Simulation summary

compound & space group & system & experiment & method & result \\
\hline
alpha-Ga2O3 & R-3c & +2.4% biaxial strain in the (10-10) plane, other dimensions held & Ga2O3 (alpha (corundum, rhombohedral), R-3c): electron mass 0.316 m_e (film, along c, infrared ellipsometry) & PBEsol & electron effective mass 0.20 m_e \\
trigonal Co2 Fe3 Ni5 & P3m1, trigonal & - & - & PBEsol & lattice constant a 2.459 Å; lattice constant c 20.17 Å; density 9.101 g/cm³; mean distance to the nearest neighbour 2.451 Å \\